{"formula": "L21 Ni2CuSn", "case": "uniaxially strained by +1% along [110]", "experiment": "unstrained Ni2CuSn (Fm-3m): volume = 13.05 Å³/atom (diffraction)", "xc": "SOGGA11", "volume [Å³ per atom]": 14}
{"formula": "Fe5Co4Pt", "sg": "P4/mmm", "xc": "DFT-PBEsol", "volume [Å³ per atom]": 11}
{"formula": "Al6GaP4As3", "sg": "R3m", "xc": "DFT-r2SCAN", "volume [Å³ per atom]": 21}
{"formula": "Ca2Cu2Zn", "sg": "Immm", "xc": "DFT-PBEsol", "volume [Å³ per atom]": 20}
{"formula": "Pb5SnSe4Te2", "sg": "Pm", "xc": "DFT-r2SCAN", "volume [Å³ per atom]": 31}
{"formula": "Mo3CAs", "sg": "Cmcm", "case": "(001) in-plane biaxial strain of +1.5%", "xc": "DFT-PBEsol", "volume [Å³ per atom]": 14}
{"formula": "In5AlN4As2", "sg": "P3m1", "xc": "DFT-PBEsol", "volume [Å³ per atom]": 18}
{"formula": "CaFePdSi2", "sg": "I-4m2", "xc": "PET-OMat-S (machine-learned potential)", "volume [Å³ per atom]": 16}
{"formula": "ZrAu2Al", "sg": "P6_3/mmc", "case": "(0001) in-plane biaxial strain of -1.6%", "xc": "DFT-r2SCAN", "volume [Å³ per atom]": 18}
{"formula": "In2SbSe", "sg": "R-3m", "xc": "PET-OMat-S (machine-learned potential)", "volume [Å³ per atom]": 27}
{"formula": "Na2ZnBr4", "sg": "Cmmm", "case": "(001) in-plane biaxial strain of -1%", "experiment": "unstrained Na2ZnBr4 (Pnma): volume = 29.81 Å³/atom (diffraction)", "xc": "DFT-HSE06", "volume [Å³ per atom]": 28}
{"formula": "Hf2IrSi2", "sg": "C2/m", "case": "under an applied pressure of 8 GPa", "xc": "DFT-PBEsol", "volume [Å³ per atom]": 16}
{"formula": "CaIn4As2", "sg": "C2/m", "xc": "PET-OMat-S (machine-learned potential)", "volume [Å³ per atom]": 26}
{"formula": "CmO2", "sg": "Fm-3m", "case": "(111) in-plane biaxial strain of -1%", "xc": "DFT-PBEsol", "volume [Å³ per atom]": 13}
{"formula": "PtCu3", "sg": "Pm-3m", "case": "uniaxially strained by +3% along [110]", "xc": "DFT-PBEsol", "volume [Å³ per atom]": 13}
{"formula": "Y5CoAu4", "sg": "P4/mmm", "xc": "DFT-r2SCAN", "volume [Å³ per atom]": 22}
{"formula": "Sc3As2Se", "sg": "P-3m1", "xc": "PET-OMat-S (machine-learned potential)", "volume [Å³ per atom]": 21}
{"formula": "Hg5ZnS4TeSe", "sg": "Pm", "case": "at 1 GPa", "xc": "PET-MAD-S 1.6 (machine-learned potential)", "volume [Å³ per atom]": 26}
{"formula": "C15 ScIr2", "experiment": "volume = 16.53 Å³/atom (diffraction)", "xc": "CHGNet 0.3.0 (machine-learned potential)", "volume [Å³ per atom]": 17}
{"formula": "CsRbAu6Se4", "sg": "Cm", "xc": "SevenNet-l3i5 (machine-learned potential)", "volume [Å³ per atom]": 27}
{"formula": "NiCu2In3", "sg": "P3m1", "xc": "DFT-r2SCAN", "volume [Å³ per atom]": 19}
{"formula": "TlNiAlF6", "sg": "P312", "case": "(0001) in-plane biaxial strain of +1.2%", "xc": "DFT-PBEsol", "volume [Å³ per atom]": 15}
{"formula": "Cs2CaPb2Te4", "sg": "C2/m", "xc": "DFT-PBEsol", "volume [Å³ per atom]": 39}
{"formula": "PbSiN2", "sg": "I-42d", "xc": "HSE12", "volume [Å³ per atom]": 13}